First-principles data

tetragonal Hf2O8TiZr in P-4m2, at 1.5 GPa; r2SCANh; calculated Eg 3.54 eV
monoclinic Cl2Co in C2/m; HSEsol; calculated Eg 3.85 eV; vs lab value: Cl2Co (R-3m): optical gap = 3.35 eV (single crystal, charge-transfer absorption edge)
SnSiO4 in P2; HSE06@PBE; calculated Eg 4.01 eV
orthorhombic Al4BiP2Sb in Pmm2; HSE06@PBE (remark: doubtful: the step to a band edge, which was taken from another method's bands, may not hold here); calculated Eg 0.77 eV
wurtzite AsGa in P63mc, +1.5% biaxial strain in the (0001) plane; DFT (PBEsol); calculated Eg 0.27 eV; vs lab value: unstrained AsGa (phase not stated): band gap = 1.42 eV (298 K, direct, intrinsic)
trigonal O4TiZr in P-3m1; LDA (VWN); calculated Eg 2.23 eV; vs lab value: O4TiZr (alloy, Pbcn): band gap = 3.65 eV (diffuse reflectance at room temperature)
BaPbPI in Pmm2; HSE06 hybrid DFT; calculated Eg 0.46 eV
MgCdZnS3 in P3m1; PBE+D3(BJ); calculated Eg 1.79 eV